RuFeBr6, 2D sheet, in-plane strain: +1.6%, biaxial by DFT-HSE06 (remark: doubtful) -> net magnetic moment μ 0.5 μB per atom
rutile nickel difluoride, -1.2% (001) biaxial strain by DFT-PBEsol -> net magnetic moment μ 0.0 μB per atom
Sr2CuWO6 [I4/m] by LAK -> net magnetic moment μ 0.1 μB per atom
thortveitite-type manganous pyrophosphate, -1% (100) biaxial strain by DFT-PBE -> net magnetic moment μ 0.9 μB per atom
rhombohedral AgCrTe2 [R3m], +2% (0001) biaxial strain by LDA (VWN) -> net magnetic moment μ 0.8 μB per atom
CrVO4-type PVO4, ferromagnetic by DFT-PBE -> net magnetic moment μ 0.3 μB per atom
monoclinic Li4Ti5Fe3O16 [Cm] by PBE+U -> net magnetic moment μ 0.1 μB per atom
Mn3SnN [R-3m] by DFT (LDA) -> net magnetic moment μ 0.0 μB per atom; vs measured: Mn3SnN (perovskite, Pm-3m): saturation moment per atom = 0.396 μB (ferromagnetic, per Mn atom)
Mn2Co2PdNi3 [Pmm2] by LDA (VWN) -> net magnetic moment μ 1.1 μB per atom
tetragonal CeTi2Ga2Sb [P4mm], under 2 GPa pressure by DFT-PBE -> net magnetic moment μ 0.1 μB per atom
tetragonal Eu3In2O5F2 [I4/mmm], fixed Ba3In2O5F2 cell by LDA+U -> net magnetic moment μ 1.7 μB per atom
tetragonal Cs4LiFeBr8 [P4/mmm], +1.5% (001) biaxial strain by DFT-PBEsol -> net magnetic moment μ 0.2 μB per atom
orthorhombic PdCo2Ni [Pmm2] by vdW-DF-C09 -> net magnetic moment μ 1.1 μB per atom
alpha-manganese bismuthide by DFT-PBEsol -> net magnetic moment μ 1.7 μB per atom; vs measured: net moment = 2.05 μB/atom (at 5 K, by magnetometry, on a single crystal)
Ca2MnNbO6 [P4/mmm] by DFT-PBE -> net magnetic moment μ 0.4 μB per atom
tetragonal Rb2FeV2O7 [P-421m] by PBE+U -> net magnetic moment μ 0.3 μB per atom
tetragonal ZrCrN2 [P4/mmm] by DFT-r2SCAN -> net magnetic moment μ 0.8 μB per atom
trigonal MnHgS2 [P3m1] by DFT-PBEsol (remark: not the ground state) -> net magnetic moment μ 1.2 μB per atom
rhombohedral Pd2Co3 [R-3m], +1.6% biaxial strain in (001), no Poisson relaxation by DFT-PBEsol -> net magnetic moment μ 1.2 μB per atom
MnB4 [Immm], spins ferromagnetic by DFT-r2SCAN -> net magnetic moment μ 0.1 μB per atom
cubic CaNdZnTaO6 [F-43m], fixed SrNdZnTaO6 cell by LAK -> net magnetic moment μ 0.3 μB per atom
monoclinic TiCu3O4 [P2/m], under 3 GPa pressure by DFT-r2SCAN -> net magnetic moment μ 0.1 μB per atom
WMoCo6 [P-6m2], at 2.5 GPa by DFT-PBE -> net magnetic moment μ 0.1 μB per atom
monoclinic CsCrP2Se7 [C2] by SCAN -> net magnetic moment μ 0.3 μB per atom